Simulation summary

At the rVV10 level, cadmium iodide (No. 166) (remark: without LO-TO splitting) shows a highest Γ-point phonon frequency of 141 cm^-1.
At the PBE+U level, Cs2Mn3GeF12 (No. 166) shows a volume per atom of 17.9 Å³ per atom.
At the MACE-MPA-0 (machine-learned potential) level, YV2CoH6 (No. 38) shows an enthalpy of formation of -0.21 eV per atom.
According to PBE, Ba2Mn2Sb3Bi (No. 107) has a magnetic moment of 0.00 μ_B/atom.
At the SCAN level, Ba3GeSe4 (No. 123) (remark: doubtful: it includes the strain energy of another functional's geometry) shows an enthalpy of formation of -1.68 eV per atom.
According to r2SCAN, Pt3Pd5Si8 (No. 6) has a cell parameter a of 5.597 Å, a lattice parameter b of 3.524 Å, a c-axis length of 12.10 Å, a theoretical density of 9.338 g cm⁻³, an average distance from each atom to its closest neighbor of 2.430 Å and a conventional-cell β of 90.00 °.
According to EAM (force field), dhcp cobalt has a volume per atom of 11.2 Å³ per atom. When Co (Fm-3m) is measured, the volume is 11.13 Å³/atom (291 K, diffraction).
At the SevenNet-l3i5 (machine-learned potential) level, In2NAs (No. 160) shows a volume per atom of 21.8 Å³ per atom.
At the PBE level, a sheet of WSSe (biaxial strain ε_∥ = +1.5%) shows a lowest Γ-point phonon frequency excluding acoustic modes (imaginary reported as negative) of 195.5 cm^-1.
According to PBE+D3(BJ), CdGa2SnO6 (No. 164) ((0001) biaxial strain, ε = +1%) has a strain-induced change in total energy of 1.179 meV per atom and an average in-plane normal stress (+ tensile, − compressive) of 1.284 GPa.
At the PBE level, double perovskite strontium magnesium molybdate (No. 87) shows an enthalpy of formation of -2.76 eV per atom.
At the PBEsol level, HfOSe (No. 216) shows a lowest Γ-point phonon frequency excluding acoustic modes (imaginary reported as negative) of -109.3 cm^-1.